Simulation summary

compound & space group & system & functional & remark & result & lab value \\
\hline
Hf2NbCN2 & I4mm & (110) surface, 6.7 Å film & HSE06 & doubtful: it includes the strain energy of another functional's geometry & γ_surf 1.6 J/m² & - \\
Al2Ga2Rh3RuTa4 & Imm2 & - & PBEsol & doubtful: it relaxed to a cell whose proportions differ from the given one's by over 8% & bulk modulus 216 GPa & - \\
CdPb2Se3 & P-3m1 & (10-10) facet, thickness t = 3.6 Å & HSE06 & - & theoretical direct band gap 1.402 eV & - \\
Zn4Ag & C2/m & (110) facet, thickness t = 10.5 Å & HLE17 & - & N(E) within ~0.2 eV of EF 0.316 states/eV per atom & - \\
SnGe & P63mc & - & LDA & doubtful: it includes the strain energy of another functional's geometry & enthalpy of formation 0.0 eV atom⁻¹ & - \\
CuRh3 & I4/mmm & lithium atom occupying a copper lattice site, substitution level 1/8 & r2SCAN & - & N(E) within ~0.4 eV of EF 1.102 states/eV per atom & - \\
Ni2As & Fm-3m & - & r2SCAN & - & N(E) within ~0.4 eV of EF 0.794 states/eV per atom & - \\
CsBF4 & Pnma & (010) surface, 8.7 Å film & vdW-DF3-opt1 & - & ionization energy 8.4 eV & - \\
Sb4STe5 & C2/m & two-dimensional structure, layer count 2 & HSE06+D3 & - & cleavage energy Ecl 0.3 J/m² & - \\
Hf2SnS5Se & Cm & sheet, 1 layer & PET-OMat-S+D3(BJ) (machine-learned potential) & - & cleavage energy Ecl 0.4 J/m² & - \\
α-ZrI2 & P21/m & sheet, 1 layer & r2SCAN & - & ionization energy 4.3 eV & - \\
MoNbSi & P-62m & (10-10) facet, thickness t = 17.9 Å & TASK & - & electron work function 3.9 eV & - \\
Cs2HOCl & - & (010) film, about 9 Å thick (on the ordered crystal's own axes), with Rb for the outermost Cs & HSE06 & - & theoretical E_gap 4.7 eV & - \\
W4SrO12 & Im-3m & - & MVS & - & N(E) within ~0.4 eV of EF 0.140 states/eV per atom & - \\
MoHfGe & Pnma & (001) facet, thickness t = 16.5 Å & r2SCAN & - & γ_surf 2.3 J/m² & - \\
Ge7SiC4 & P3m1 & neutral carbon vacancy (site 4 of 4), simulation box of 36 atoms & PBEsol & - & N(E) within ~0.4 eV of EF 0.230 states/eV per atom & - \\
In3RuBa & Pm-3m & neutral indium vacancy, simulation box of 40 atoms & MS-PBEl & - & N(E) within ~0.4 eV of EF 0.574 states/eV per atom & - \\
CuSi2P3 & Cm & - & r2SCAN & - & theoretical highest occupied to lowest unoccupied eigenvalue gap 0.000 eV & - \\
Zn2Cd3SeTe4 & Imm2 & (100) facet, thickness t = 8.8 Å & r2SCAN & - & ionization energy 5.5 eV & - \\
GaZn2LaGe & Cmme & antimony atom occupying a germanium lattice site, substitution level 1/6 & PBEsol & - & substitution energy E_sub 0.5 eV & - \\
L21 AlRu2Nb & - & palladium atom occupying an aluminum lattice site, substitution level 1/8 & r2SCAN & - & N(E) within ~0.4 eV of EF 0.388 states/eV per atom & - \\
ilmenite-type SnCaO3 & - & (11-20) facet, thickness t = 5.5 Å & r2SCAN & - & ionization energy 6.3 eV & SnCaO3 (Pnma): ionisation energy = 8.207 eV (film, 17 nm, in situ UPS) \\
Pt8Ti & I4/mmm & (100) facet, thickness t = 12.4 Å & r2SCAN & - & electron work function 5.3 eV & - \\
Ru2MoHf3 & P4/mmm & (110) facet, thickness t = 6.8 Å & r2SCAN & - & nearest-neighbor distance averaged over all atoms 2.750 Å; film thickness (nucleus to nucleus) 4.763 Å; shortest interatomic contact 2.671 Å & - \\